Simulation summary

Q: What does GGA-PBEsol give for Ag6Ni (I4/mmm, #139)?
A: The volume is 15.7 Å³ per atom.

Q: What does r2SCAN meta-GGA give for Pb3Zn2S5 (I4/mmm)?
A: The volume is 23.2 Å³ per atom.

Q: What does MACE-MPA-0 (machine-learned potential) give for Mg3Y3PtCoAl (P-6)?
A: The volume is 21.9 Å³ per atom.

Task: estimate the r2SCAN meta-GGA result for GaTi2C (R3m, #160) (+1% uniaxial strain along [1-100]).
Answer: volume 13.7 Å³ per atom

Task: estimate the PET-MAD-S 1.6 (machine-learned potential) result for Ge7S6Te (R-3m, #166).
Answer: volume 20.9 Å³ per atom

Q: What does GGA-PBEsol give for Hf7TaN4 (P3m1, #156)?
A: The volume is 14.9 Å³ per atom.

Task: estimate the GGA-PBEsol result for Ti3GeN2 (P63/mmc) (-2.25% biaxial strain in the (11-20) plane).
Answer: volume 11.1 Å³ per atom

Task: estimate the GGA-PBEsol result for V3B4 (Immm).
Answer: volume 8.3 Å³ per atom
In experiments on V3B4 (Immm), the volume is 8.52 Å³/atom (diffraction).